Calculations on yttrium scandium indium nitride (YScInN3) (I4mm, no. 107) with HSE06 hybrid DFT yield a calculated lowest direct band-gap energy E_dir of 1.760 eV.
Calculations on GaAl3P2As2 (Pmm2, no. 25) with r2SCAN50 yield a calculated lowest direct band-gap energy E_dir of 4.186 eV.
Calculations on Cd3Hg2S5 (R3m) with HSE06 hybrid DFT yield a calculated lowest direct band-gap energy E_dir of 1.117 eV.
With GFN1-xTB (tight binding), we obtain for silver lead bromide (Ag2PbBr4) (C2/m, no. 12) (under biaxial strain of +1.5% in the (010) plane) (remark: doubtful: it relaxed to a cell whose proportions differ from the given one's by over 8%) a calculated lowest direct band-gap energy E_dir of 2.798 eV.
Calculations on chalcopyrite AgAlS2 (I-42d) with HSE06 hybrid DFT yield a calculated lowest direct band-gap energy E_dir of 3.178 eV. When AgAlS2 (I-42d) is measured, the band gap is 3.13 eV (single crystal, room-temperature gap).
With r2SCAN+rVV10, we obtain for Fr2AgAsCl6 (Fm-3m, no. 225) (under biaxial strain of +1.2% in the (001) plane) a calculated lowest direct band-gap energy E_dir of 2.566 eV.
Calculations on strontium zirconium lead oxide (SrZrPbO5) (P-1, no. 2) with HSE06 hybrid DFT yield a calculated lowest direct band-gap energy E_dir of 2.728 eV.
Calculations on TiMo2SiC4 (P3m1, no. 156) with HSE06 hybrid DFT (remark: doubtful) yield a calculated lowest direct band-gap energy E_dir of 0.585 eV.